Simulation summary

α-NaFeO2 [R-3m] by r²SCAN+U → net magnetic moment μ 0.00 μB per atom; vs lab value: saturation moment per atom 1.25 μB (in a saturating field, pulsed-field magnetization to 25 T)